Computed values

crystal  symmetry  system  method  result  experimental value
Sr$_2$PbTiO$_6$  I4/m  -  SevenNet-0 (machine-learned potential)  wavenumber of the lowest-lying optical phonon at the Brillouin zone centre (negative if imaginary) -77.66 cm-1  -
NiSe  P42/mmc  -3% uniaxial strain along [001]  PET-OMat-S (machine-learned potential)  wavenumber of the lowest-lying optical phonon at the Brillouin zone centre (negative if imaginary) 127.2 cm-1  -
InGaSeTe  P-3m1  biaxially strained by +2% in the (0001) plane, cell otherwise fixed  r2SCAN+rVV10  wavenumber of the lowest-lying optical phonon at the Brillouin zone centre (negative if imaginary) 22.51 cm-1  -
w-BN  P6$_3$mc  -  PW91  wavenumber of the lowest-lying optical phonon at the Brillouin zone centre (negative if imaginary) 482.5 cm-1  -
SnSi$_2$O$_6$  C2  -  DFT (PBE)  wavenumber of the lowest-lying optical phonon at the Brillouin zone centre (negative if imaginary) 101.3 cm-1; mean electronic dielectric constant ε$_∞$ 2.753; static refractive index n(0) averaged over directions 1.659  -
TiMoRe$_2$  Fm-3m  biaxially strained by -3% in the (110) plane, cell otherwise fixed  PET-OMat-S (machine-learned potential)  wavenumber of the lowest-lying optical phonon at the Brillouin zone centre (negative if imaginary) 182.9 cm-1  -
TiPt$_3$Si$_4$  Pm  -  PET-MAD-S 1.6 (machine-learned potential)  wavenumber of the lowest-lying optical phonon at the Brillouin zone centre (negative if imaginary) 55.27 cm-1  -
CdHg2Se3  Cm  -  PET-OMAD-S (machine-learned potential)  wavenumber of the lowest-lying optical phonon at the Brillouin zone centre (negative if imaginary) 19.80 cm-1  -
gamma-P3N5  Imm2  -1.2% uniaxial strain along [001]  DFT (PBEsol)  wavenumber of the lowest-lying optical phonon at the Brillouin zone centre (negative if imaginary) 257.3 cm-1; mean electronic dielectric constant ε$_∞$ 5.372; static refractive index n(0) averaged over directions 2.318  -
GeSi3  P3m1  -0.8% uniaxial strain along [0001]  DFT (PBEsol)  wavenumber of the lowest-lying optical phonon at the Brillouin zone centre (negative if imaginary) 77.16 cm-1  -
YGaO$_3$  C2/m  -  SevenNet-l3i5 (machine-learned potential)  wavenumber of the lowest-lying optical phonon at the Brillouin zone centre (negative if imaginary) -70.31 cm-1  -
ordered InSb$_{0.25}$P$_{0.75}$  P-43m  under biaxial strain of +2.4% in the (001) plane  GFN1-xTB (tight binding)  wavenumber of the lowest-lying optical phonon at the Brillouin zone centre (negative if imaginary) 28.78 cm-1  -
B$_3$NPAs  P3m1  -  DFT (PBEsol)  wavenumber of the lowest-lying optical phonon at the Brillouin zone centre (negative if imaginary) 145.6 cm-1  -
CoPt$_2$Ni  Cmmm  -  EAM (force field)  wavenumber of the lowest-lying optical phonon at the Brillouin zone centre (negative if imaginary) 45.31 cm-1  -
MgB$_2$Si$_2$  Pnnm  -  MACE-MPA-0 (machine-learned potential)  wavenumber of the lowest-lying optical phonon at the Brillouin zone centre (negative if imaginary) 98.26 cm-1  -
NaLaTi$_2$O$_6$  I-42m  biaxially strained by +2.4% in the (001) plane, cell otherwise fixed  DFT (PBEsol)  wavenumber of the lowest-lying optical phonon at the Brillouin zone centre (negative if imaginary) -165.8 cm-1; mean electronic dielectric constant ε$_∞$ 6.683; static refractive index n(0) averaged over directions 2.585  -
GdGa$_2$AlO$_6$  R3  -  MACE-MPA-0 (machine-learned potential)  wavenumber of the lowest-lying optical phonon at the Brillouin zone centre (negative if imaginary) 125.8 cm-1  -
LiAgB2C2  P-3m1  -  PET-OMat-S (machine-learned potential)  wavenumber of the lowest-lying optical phonon at the Brillouin zone centre (negative if imaginary) -71.77 cm-1  -
Ir$_2$NiCu  P-6m2  -  SevenNet-0 (machine-learned potential)  wavenumber of the lowest-lying optical phonon at the Brillouin zone centre (negative if imaginary) 48.81 cm-1  -
Sc$_3$Y$_2$AlN$_6$  Cm  -  SevenNet-l3i5+D3(BJ) (machine-learned potential)  wavenumber of the lowest-lying optical phonon at the Brillouin zone centre (negative if imaginary) -62.48 cm-1  -
ordered Sn$_{0.375}$Ge$_{0.625}$  P3m1  P = 1 GPa  GFN1-xTB (tight binding)  wavenumber of the lowest-lying optical phonon at the Brillouin zone centre (negative if imaginary) 16.13 cm-1  -
Mg$_4$CdZnO$_6$  P2/m  P = 4 GPa  DFT (PBEsol)  wavenumber of the lowest-lying optical phonon at the Brillouin zone centre (negative if imaginary) 118.7 cm-1; mean electronic dielectric constant ε$_∞$ 3.884; static refractive index n(0) averaged over directions 1.971  -
Ge$_3$C  P3m1  -  MACE-MPA-0 (machine-learned potential)  wavenumber of the lowest-lying optical phonon at the Brillouin zone centre (negative if imaginary) 88.66 cm-1  -
Pb$_2$CGe  Pmn2$_1$  -  MACE-MPA-0 (machine-learned potential)  wavenumber of the lowest-lying optical phonon at the Brillouin zone centre (negative if imaginary) 32.37 cm-1  -
Nb$_3$WPt$_4$Si$_4$  Pm  -  MACE-MPA-0 (machine-learned potential)  wavenumber of the lowest-lying optical phonon at the Brillouin zone centre (negative if imaginary) 70.10 cm-1  -
CaMg$_2$Sb$_2$  P-3m1  uniaxial strain ∥ [11-20]: +1%, transverse dimensions constant  DFT (PBE)  wavenumber of the lowest-lying optical phonon at the Brillouin zone centre (negative if imaginary) 73.79 cm-1; mean electronic dielectric constant ε$_∞$ 10.70; static refractive index n(0) averaged over directions 3.272  -
hcp Ir  P6$_3$/mmc  -  DFT (PBEsol)  wavenumber of the lowest-lying optical phonon at the Brillouin zone centre (negative if imaginary) 125.2 cm-1  -
Ta2MoLi  Fm-3m  on the lattice of Ta2MoZn  DFT (PBE)  wavenumber of the lowest-lying optical phonon at the Brillouin zone centre (negative if imaginary) 98.05 cm-1  -
Sc$_2$O$_2$S  I4/mmm  -  SevenNet-0 (machine-learned potential)  wavenumber of the lowest-lying optical phonon at the Brillouin zone centre (negative if imaginary) -67.02 cm-1  -
WS$_2$  P6$_3$/mmc  uniaxially strained by +1.5% along [1-100]  PBE+D3(BJ)  wavenumber of the lowest-lying optical phonon at the Brillouin zone centre (negative if imaginary) 29.19 cm-1; mean electronic dielectric constant ε$_∞$ 11.68; static refractive index n(0) averaged over directions 3.418  unstrained WS2 (3R, R3m): electronic permittivity = 19 (in the basal plane, 298 K, derived from reflectance at 0.83 um); unstrained WS2 (P63/mmc): refractive index = 3.75 (at 1550 nm, in the basal plane, spectroscopic ellipsometry)
SiO2  Fd-3m  -1.2% uniaxial strain along [111]  Vashishta (force field)  wavenumber of the lowest-lying optical phonon at the Brillouin zone centre (negative if imaginary) -160.9 cm-1  -
Sr$_4$ZrO$_6$  R-3c  -  SevenNet-l3i5 (machine-learned potential)  wavenumber of the lowest-lying optical phonon at the Brillouin zone centre (negative if imaginary) 67.06 cm-1  -